With PET-MAD-S 1.6 (machine-learned potential), we obtain for monoclinic In₅GaN₃As₃ (Cm, no. 8) (remark: without LO-TO splitting) a top optical phonon of 510 cm-1. Calculations on CsGeI3 (R3m) with GW (G0W0@PBE) yield a calculated band gap of 0.75 eV. When it is measured, the band gap is 1.6 eV. With r2SCAN+D4, we obtain for a sheet of BN an ionization energy of 6.04 eV. With r2SCAN+D3(BJ), we obtain for CuBr (Fm-3m) a volume of 18.9 Å³/atom. In experiments on CuBr (F-43m), the volume is 23.03 Å³/atom (diffraction). With revPBE, we obtain for trigonal InAuSb₂ (P3m1, no. 156) a calculated band gap of 0.00 eV. Calculations on rock salt MgO (uniaxially strained by -1.6% along [111]) with GW (G0W0@PBE) yield a calculated band gap of 7.67 eV. Measurements on unstrained MgO (rock-salt, Fm-3m) find a band gap of 8.0 eV (approximate value). With DFT-r2SCAN, we obtain for triclinic InGa₂AlSb₄ (P1, no. 1) a lattice constant a of 4.415 Å, a lattice constant b of 7.654 Å, a lattice constant c of 7.656 Å, a density of 5.227 g/cm³ and a mean distance to the nearest neighbour of 2.678 Å. With DFT-PBE, we obtain for rhombohedral Fe₅Mn₃Pt₂ (R3̄m, no. 166) a volume of 12.5 Å³/atom. With EAM (force field), we obtain for fcc Cu a bulk modulus of 138 GPa. Experimentally, it has a bulk modulus of 136.2 GPa (fcc, 300 K, electromagnetic acoustic resonance). Calculations on rhombohedral CdPbSSe (R3m, no. 160) (+1.6% (0001) biaxial strain, out-of-plane dimension fixed) with DFT-PBEsol yield a mean distance to the nearest neighbour of 2.841 Å, a shortest distance from Se to its first shell of neighbours of 2.863 Å and a longest distance from Se to its first shell of neighbours of 3.031 Å. With DFT-r2SCAN, we obtain for Na2PtC2 (P-3m1) a calculated smallest direct gap of 0.513 eV. With DFT-PBE, we obtain for trigonal In₂HfZrSi₂ (P3̄m1, no. 164) a density of states within about 0.2 eV of the Fermi level of 0.744 states/eV per atom. Calculations on SnSiC2 (P-4m2) with GW (G0W0@PBE) yield a calculated smallest direct gap of 2.604 eV. With SevenNet-l3i5 (machine-learned potential), we obtain for cubic VFeSb (F4̄3m, no. 216) a shear modulus (Hill average) of 30.04 GPa, a Young's modulus (Hill average) of 85.98 GPa, an elastic constant C11 of 308.1 GPa, an elastic constant C12 of 157.2 GPa, an elastic constant C44 of 14.39 GPa and a Poisson's ratio (Hill average) of 0.431. With DFT-PBE, we obtain for tetragonal Sr₂HfRuO₆ (I4/m, no. 87) (+2% (100) biaxial strain, out-of-plane dimension fixed) (remark: doubtful) an energy relative to the unstrained cell of 11.76 meV/atom. Calculations on chalcopyrite MgSiN₂ (I4̄2d, no. 122) (uniaxially strained by -0.75% along [110]) with DFT-PBE yield a lattice constant a of 4.604 Å, a lattice constant c of 8.130 Å, a density of 3.100 g/cm³, a mean distance to the nearest neighbour of 1.846 Å, a shortest distance from N to its first shell of neighbours of 1.761 Å and a longest distance from N to its first shell of neighbours of 1.763 Å. As measured, unstrained MgSiN2 (Pna21) has a density of 3.12 g/cm³ (X-ray density, X-ray powder diffraction). Calculations on TiVP4O14 (P1) (+2% biaxial strain in the (001) plane) with DFT-PBE yield a lattice constant a of 4.988 Å, a lattice constant b of 7.096 Å, a lattice constant c of 7.997 Å, a density of 2.712 g/cm³, a mean distance to the nearest neighbour of 1.579 Å and a shortest distance from O to its first shell of neighbours of 1.520 Å. Calculations on MgGePb2N4 (Ama2) with PET-OMat-S (machine-learned potential) yield a shear modulus (Hill average) of 28.90 GPa, a Young's modulus (Hill average) of 78.83 GPa, a highest zone-centre vibration of the computed cell of 615.4 cm⁻¹, an energy relative to the I-4 order of 21.81 meV/atom, a Poisson's ratio (Hill average) of 0.364 and a longitudinal speed of sound in a polycrystal of 4.264 km/s. With DFT-PBEsol, we obtain for hexagonal Au₂AgBi (P6̄m2, no. 187) a volume of 22.4 Å³/atom. Calculations on HfZr (P-6m2) with DFT-PBE yield a bulk modulus of 106 GPa. Calculations on trigonal AuGaTe₂ (P3̄m1, no. 164) with PET-OMat-S (machine-learned potential) yield a volume of 25.7 Å³/atom. Calculations on 2H-SnS₂ (uniaxially strained by -3% along [112̄0]) with HSE06@PBE yield a calculated smallest direct gap of 2.683 eV. Experiment gives unstrained SnS2 (CdI2 type, P-3m1) a smallest direct gap of 2.88 eV (single crystal, forbidden direct transitions, optical absorption). Calculations on monoclinic Mg₅ZnO₆ (C2/m, no. 12) (under biaxial strain of -1.2% in the (001) plane) with rigid-ion Morse (force field) yield an energy relative to the unstrained cell of 2.954 meV/atom and a mean in-plane stress, positive in tension of -4.304 GPa. Calculations on hexagonal NbWCo₄ (P6̄m2, no. 187) with DFT-PBEsol yield an energy of formation of -0.12 eV/atom. With DFT-PBEsol, we obtain for rock salt SnTe a volume of 31.1 Å³/atom. Experiment gives it a volume of 31.45 Å³/atom (diffraction). With PBE+U, we obtain for Gd3Pt6Ga2 (Im-3m) a lattice constant a of 9.577 Å. With GFN1-xTB (tight binding), we obtain for HfGeSi4N8 (R3m) (-3% biaxial strain in the (10-10) plane) a calculated band gap of 1.78 eV. With DFT-PBEsol, we obtain for orthorhombic RuNbO₄ (Cmmm, no. 65) a bulk modulus of 258 GPa. Calculations on SnSiO4 (Pmma) (at 4.5 GPa) with GLLB-SC yield a mean electron mass of 0.65 m_e. Calculations on C1b MnPtSn (under biaxial strain of +2% in the (111) plane) with SevenNet-0 (machine-learned potential) yield a volume of 20.3 Å³/atom. As measured, unstrained MnPtSn (F-43m) has a volume of 20.47 Å³/atom (diffraction). Calculations on monoclinic MgZnCo₂F₁₀ (C2, no. 5) with LAK (remark: doubtful: it includes the strain energy of another functional's geometry) yield an energy of formation of -2.78 eV/atom. Calculations on tetragonal BiVO₄ (P4/nbm, no. 125) (under biaxial strain of -2% in the (001) plane) with MACE-MPA-0 (machine-learned potential) yield an energy relative to the unstrained cell of 5.103 meV/atom and a mean in-plane stress, positive in tension of -3.166 GPa.